| Formula | Space group | lab value | Theory | Enthalpy of formation [eV per atom] |
|---|---|---|---|---|
| HgMoO4 | P2/c | - | r2SCAN+D4 | -1.57 |
| epsilon-ferric oxide | - | formation enthalpy = -797.9 kJ/mol (acid solution calorimetry) | r2SCAN+U | -1.67 |
| Ba2 H5 Ni1 Pd1 | I4mm | - | r2SCAN | -0.46 |
| germanium dioxide | I-4m2 | GeO2 (phase not stated): formation enthalpy = -580 kJ/mol, or -2.004 eV/atom (298 K) | r2SCAN+rVV10 | -1.75 |
| Ir3 P1 Th1 | I4mm | - | r2SCAN | -0.99 |
| As2 Ca1 Ga1 Na1 | Cmc2<sub>1</sub> | - | HSE06 | -0.77 |
| Li3AlF6 | C2/m | Li3AlF6 (C2/c): formation enthalpy = -3384 kJ/mol (298 K, NIST-JANAF thermochemical tables) | r2SCAN | -3.43 |
| Br1 I3 Pb2 | P2<sub>1</sub>/m | - | r2SCAN+rVV10 | -0.79 |